Simulation summary

PBE run on CoFe [Pm-3m], at 6 GPa finished: average DOS within approximately ±0.2 eV of the Fermi level = 0.730 states/eV per atom, degree of spin polarisation around EF = -64.16 %, largest single-site spin moment (m_max) = 2.706 μB [experiment: CoFe (Pm-3m) at ambient pressure: ordered moment = 2.9 μB (for Fe, ordered alloy, neutron diffraction and magnetometer)]
MS2 run on TaW [R-3m] finished: theoretical Eg = 0.00 eV
PBEsol run on PbSnSTe [R3m], -1% (0001) biaxial strain finished: elastic strain energy = 1.291 meV atom⁻¹, average in-plane normal stress (+ tensile, − compressive) = -0.749 GPa
PBEsol run on YNbO4 [P2/c] (remark: without LO-TO splitting) finished: highest optical phonon frequency at Γ = 795 cm⁻¹ [experiment: YNbO4 (M fergusonite (monoclinic), C2/c): highest zone-centre phonon = 832 cm⁻¹ (Raman-active modes only, Raman spectroscopy)]
SCAN run on HfSn3Se8 [Cmmm], 1.5 GPa finished: average DOS within approximately ±0.4 eV of the Fermi level = 0.307 states/eV per atom
PBEsol run on TiNbGe2Si2 [C2] finished: average DOS within approximately ±0.2 eV of the Fermi level = 0.292 states/eV per atom
rVV10 run on orthorhombic AgF2 finished: average DOS within approximately ±0.4 eV of the Fermi level = 0.553 states/eV per atom
GFN1-xTB (tight binding) run on TaW3S2Se6 [Pm], -1.5% [001] uniaxial strain finished: average volume per atom = 17.8 A^3/atom
HSE06 run on hexagonal BN, +3% [1-100] uniaxial strain finished: theoretical Eg = 4.67 eV [experiment: unstrained BN (hexagonal, P63/mmc): band gap = 5.97 eV (bulk)]
HSE06@PBE run on GaIn2BN4 [Cm] finished: theoretical Eg = 1.26 eV
GFN1-xTB (tight binding) run on ordered Ge0.2Si0.8C [R3m] (remark: without LO-TO splitting) finished: highest optical phonon frequency at Γ = 761 cm⁻¹
LDA run on InGaAl2P4 [P3m1] finished: lowest q = 0 optical phonon frequency ν_opt (minus sign if imaginary) = 53.34 cm⁻¹
revPBE run on InAl2GaS6 [R3] finished: hole conductivity effective mass (directional harmonic mean) = 0.639 m0
PBE run on CdZnW2O8 [P2], +1.2% uniaxial strain along [100] finished: electron effective mass = 1.63 m0
PBE run on SiGe [Pmma] finished: average volume per atom = 22.1 A^3/atom
PBE run on MnFe4 [I4/mmm] (remark: doubtful) finished: net spin moment = 1.34 Bohr magnetons per atom
PBE run on TiV3O8 [Cmmm] finished: average volume per atom = 10.1 A^3/atom
PBEsol run on 6H-SiC [P63mc] finished: theoretical minimum vertical band gap = 3.027 eV [experiment: SiC (3C, F-43m): smallest direct gap = 6.0 eV (298 K)]
LDA run on MnFe5Ni6 [P4/mmm] finished: average DOS within approximately ±0.4 eV of the Fermi level = 1.119 states/eV per atom, degree of spin polarisation around EF = -4.35 %, largest single-site spin moment (m_max) = 2.404 μB
PBE run on Sb2GaAs3 [I-4m2] finished: average volume per atom = 29.7 A^3/atom
GW (G₀W₀@LDA) run on In2AlP3 [P3m1] finished: theoretical Eg = 1.85 eV
PBE run on LiAg3Cl4 [C2/m] finished: theoretical minimum vertical band gap = 1.474 eV
r2SCAN+D3(BJ) run on Y2Bi2Se3Te3 [Cm], -3% (100) biaxial strain finished: longest Te–X distance (X = first-shell neighbor) = 3.236 Å, out-of-plane strain ε⊥ for the (100) orientation = 2.193 %
PBEsol run on YTiO3 [Pm-3m] (remark: without LO-TO splitting) finished: highest optical phonon frequency at Γ = 713 cm⁻¹ [experiment: YTiO3 (Pnma): highest zone-centre phonon = 650 cm⁻¹ (single crystal, 80 K, polarized Raman scattering)]
PBE run on HfS2, sheet finished: mean 2D Young's modulus = 78.07 N/m
HSE06@PBE run on AlGa3B4N4P4 [P-6m2], +1% (0001) biaxial strain finished: theoretical Eg = 0.60 eV
CHGNet 0.3.0 (machine-learned potential) run on Ba2FeWO6 [Fm-3m] finished: average volume per atom = 14.2 A^3/atom [experiment: volume = 13.46 Å³/atom (diffraction)]
MACE-MPA-0 (machine-learned potential) run on SnVSe4 [Pc] finished: formation energy from the elements = -0.34 eV atom⁻¹
LDA run on Mo4IrPt3 [Pmm2] finished: average DOS within approximately ±0.2 eV of the Fermi level = 0.606 states/eV per atom
vdW-DF2 run on CoCu3 [R-3m], -3% (11-20) biaxial strain finished: average DOS within approximately ±0.2 eV of the Fermi level = 0.638 states/eV per atom, Fermi-surface average of vF = 4.447 10⁵ m/s, degree of spin polarisation around EF = -51.91 %, largest single-site spin moment (m_max) = 1.658 μB, elastic strain energy = 14.89 meV atom⁻¹, average in-plane normal stress (+ tensile, − compressive) = -6.475 GPa
rev-vdW-DF2 run on ordered W0.5Mo0.5Te2 [P-6m2] finished: a = 3.535 Å, c lattice constant = 14.09 Å, density = 8.605 g cm⁻³, nearest-neighbor distance averaged over all atoms = 2.734 Å, shortest bond length from W to its first coordination sphere = 2.737 Å, longest W–X distance (X = first-shell neighbor) = 2.737 Å
r2SCAN run on Ca6BiSbN2 [Fm-3m] finished: average volume per atom = 23.0 A^3/atom